First-principles data

| Compound | Symmetry | Method | Cell volume per atom [Å3/atom] | measured |
|---|---|---|---|---|
| Al3Ba4GaMg4 | I4mm | r2SCAN | 32.0 | - |
| PdTa3 | Pm-3n | EAM (force field) | 18.3 | - |
| Fe2Na2OSe2 | I4/mmm | r2SCAN | 17.4 | - |
| LiO | P-6m2 | PBEsol | 8.2 | LiO (P63/mmc): volume 8.37 Å³/atom (diffraction) |
| NbW2 | P-3m1 | r2SCAN | 16.5 | - |
| MoO6TiZr | P1 | SevenNet-l3i5 (machine-learned potential) | 11.1 | - |
| Hf2O8TiW | Imm2 | PBEsol | 11.7 | - |
| 1T-TiSSe | P3m1 | rev-vdW-DF2 | 20.2 | - |